Computed values

(221)-oriented CO₂TeF₆ surface (Cmmm); r²SCAN+rVV10; surface energy 0.1 J m⁻²
SnCoPa (F-43m), elements: metals; r²SCAN (remark: another defect is cheaper); E_form of the lowest-energy stoichiometric antisite pair 4.15 eV
Zn₅OS₄ (Cmc2₁); r²SCAN; compression modulus 85 GPa
PbB2O4 (P21/c); r²SCAN; magnetization M 0.0 μ_B/atom
α-Ga₂O₃ (R-3c), gap: HSE06; the Bethe-Salpeter equation (on r²SCAN's bands); E_b^BSE (lowest singlet exciton) 0.241 eV; E(first bright exciton) − E(S_1) 0.000 meV; splitting between the lowest singlet and the first non-dark singlet 0.000 meV; total oscillator strength of the first bright excitonic transition 0.67 per nm³; f_osc (first bright exciton, optimal polarization) 1.0 per nm³; exciton singlet–triplet splitting 19.1 meV; vs measured: exciton binding 0.11 eV (from a fit to a strongly broadened absorption onset, by optical absorption and ellipsometry)
(100)-oriented Cu₂BiSbS₄ surface (Pmn2₁); r²SCAN+rVV10; surface energy 0.5 J m⁻²
(110)-oriented BeCo₂Si surface (Fm-3m); r²SCAN; surface energy 2.5 J m⁻²
(012)-oriented TaYN₂ surface (Pnma); r²SCAN; work function Φ 2.8 eV
W2IrN (P-6m2); r²SCAN; shear modulus G 198 GPa; Young's modulus E 506 GPa
GaRhTi₆ (Pmna); r²SCAN; crystal density 5.99 g/cm3; E_hull (compound itself excluded from the hull) 10 meV/atom; cohesive energy 4.96 eV/atom; electronic DOS g(E_F) 0.82 per eV per atom
β-InSe (P63/mmc), interstitial H; r²SCAN+rVV10, against HSE06's band edges; donor depth below E_c 0.49 eV; acceptor level above the VBM 0.71 eV; ionization energy of the deepest defect level, measured from the nearer band edge 0.49 eV; formation energy of H_i⁺ at the VBM 1.17 eV
SrLaCu4 (P6/mmm), (10-12) surface; r²SCAN; work function Φ 3.0 eV
MgRbSb (P4/nmm); r²SCAN; compression modulus 23 GPa
TaS₅ (P2₁/m); r²SCAN+D4; formation energy from the elements -0.5 eV/atom
ordered Mg₀.₅Zn₀.₅O (Pbam); r²SCAN; crystal density 4.21 g/cm3; E_hull (compound itself excluded from the hull) 74 meV/atom; cohesive energy 4.45 eV/atom
(01-18)-oriented Hf₃UC₄ surface (R-3m); r²SCAN; work function Φ 3.2 eV
Co2WN3 (Cm); r²SCAN; magnetization M 0.0 μ_B/atom
BeIr₂Si (P4/mmm), H interstitial (Hᵢ); r²SCAN; H binding energy (one added atom) -1.69 eV; change in cell volume induced by one extra hydrogen atom 4.5 Å^3; change in total cell magnetisation on addition of one hydrogen atom 0.00 Bohr magnetons
Ni₇FeVZr₇As₈ (Pm); PBEsol; crystal density 8.27 g/cm3; E_hull (compound itself excluded from the hull) 37 meV/atom; electronic DOS g(E_F) 0.55 per eV per atom
Ti₂Rb₂O₅ (C2/m); HSE06; calculated bandgap 5.2 eV
Zr₂SrCN₂ (P-3m1); r²SCAN; crystal density 6.10 g/cm3; cohesive energy 6.40 eV/atom; electronic DOS g(E_F) 0.07 per eV per atom
Ir₂Ba₃O₉ (R-3c); r²SCAN+rVV10; cell volume per atom 14 A^3/atom
HfGa₅La₃O₁₄ (P321); HSE06; calculated bandgap 5.6 eV
Si₃C₃H₄ (C222₁); HSE06; calculated bandgap 3.9 eV
LiSiB (P-6m2); HSE06; calculated bandgap 0.3 eV
Hf₂Sc₂Y₂RbB₁₀O₂ (P-6m2); r²SCAN; cell volume per atom 12 A^3/atom
YLuO₃ (P6₃cm); r²SCAN; crystal density 7.18 g/cm3; cohesive energy 7.20 eV/atom
Au₉V₁₃Nb₅C₁₂ (P3m1); r²SCAN; magnetization M 0.0 μ_B/atom
As₂TeS₂ (P2₁/c); r²SCAN+rVV10; magnetization M 0.0 μ_B/atom
Pd₁₆Hf₅ScSi₇ (I4mm); LDA; cell volume per atom 15 A^3/atom
SnTi₂N (Cmcm); r²SCAN; cell volume per atom 16 A^3/atom
ordered GaSb₀.₅P₀.₅ (I-42d); HSE06; calculated bandgap 1.6 eV